compound & space group & system & theory & remark & result & measured \\
\hline
MgCu2Se2 & R-3m & - & TASK & - & m$_e$* 0.15 m0 & - \\
RhAl$_3$S$_6$ & R$\bar{3}$, #148 & - & r2SCAN+D3(BJ) & - & static relative permittivity 15.5 & - \\
CaLaZn & I4mm, #107 & - & SevenNet-l3i5 (machine-learned potential) & - & lowest zone-centre optic mode frequency (negative when imaginary) 80.71 cm⁻¹ & - \\
Zr$_4$Mo$_4$Al$_3$Ga & Amm2, #38 & +1.2% isotropic strain within the (001) plane & PET-OMat-S (machine-learned potential) & without LO-TO splitting & highest phonon wavenumber at q = 0 (without LO–TO splitting) 348 cm⁻¹ & - \\
YVO4 & I41/amd & -3% biaxial strain in the (001) plane & PBEsol+U & - & average volume per atom 12.7 Å³ per atom & unstrained YVO4 (I41/amd): volume = 13.28 Å³/atom (diffraction) \\
Ag$_2$ZnGeTe$_2$Se$_2$ & P1, #1 & - & PET-MAD-S 1.6 (machine-learned potential) & - & lowest zone-centre optic mode frequency (negative when imaginary) 27.15 cm⁻¹ & - \\
RbNa$_2$P & Fm$\bar{3}$m, #225 & - & HSE06 & - & computed VBM–CBM gap 1.58 eV & - \\
GaAl$_2$BN$_4$ & I$\bar{4}$, #82 & at p = 3 GPa & PBE0 & - & computed minimum vertical band gap 5.082 eV & - \\
SrSb$_2$SnO$_6$ & R3, #146 & - & rMGGAC & - & computed minimum vertical band gap 3.579 eV & - \\
NiSi & Pmmn & - & vdW-DF3-opt2 & - & electronic density of states near the Fermi level (within about 0.2 eV) 0.276 states/eV per atom; average Fermi velocity 5.895 10⁵ m/s & - \\
YAl$_2$ & P6/mmm, #191 & +2% isotropic strain within the (0001) plane & MACE-MPA-0 (machine-learned potential) & - & average volume per atom 21.4 Å³ per atom & - \\
BaSrBiInS$_5$ & Cmc2$_1$, #36 & - & SG4 & - & average volume per atom 25.3 Å³ per atom & - \\